First-principles data

According to LDA, TaNb2C3 (space group P-3m1) (remark: doubtful: it includes the strain energy of another functional's geometry) has a formation energy per atom of -0.66 eV per atom.

According to MS2, a 2D slab of ClNW has a near-Fermi-level density of states (DOS, window half-width ≈ 0.2 eV) of 0.479 states/eV per atom.

According to PBEsol, HfO6Sc2Sn (space group R-3) (at 3 GPa) has an electron effective mass of 0.88 mₑ.

According to PBEsol, B2 AlNi (space group Pm-3m) has a bulk modulus of 174 GPa. Measurements on AlNi (Pm-3m) find a bulk modulus of 158 GPa.

According to PBEsol, hexagonal Li3Sb (space group P63/mmc) has a calculated density of 3.071 g/cm3, a ⟨d_NN⟩ of 2.681 Å, a unit-cell parameter a of 4.643 Å, a c-axis length of 8.258 Å and a mean distance between the antimony site and the 11 closest atoms of 2.873 Å. In experiments on Li3Sb (P63/mmc), the density is 2.96 g/cm³ (α, Na3As type, high-temperature modification) and a = 4.71, c = 8.33 Å (DO18).

According to PBE, O3PbTi (space group R3m) has a V/N of 12.9 Å³ per atom. When O3PbTi (P4mm) is measured, the volume is 12.67 Å³/atom (158 K, diffraction).

At the GFN1-xTB (tight binding) level, As5BGa4 (space group R3m) shows a Voigt–Reuss–Hill shear modulus of 31.83 GPa, a polycrystalline Young's modulus (Hill) of 82.58 GPa, a stiffness matrix element C11 of 109.4 GPa, a stiffness matrix element C12 of 51.15 GPa, a stiffness matrix element C13 of 38.33 GPa and a stiffness matrix element C33 of 137.6 GPa.

According to SevenNet-l3i5 (machine-learned potential), Ba2O6PbZr (space group P4/mmm) (-1.2% biaxial strain in the (001) plane) has a lowest optical-branch frequency at the BZ center (negative for an imaginary mode) of 68.92 1/cm.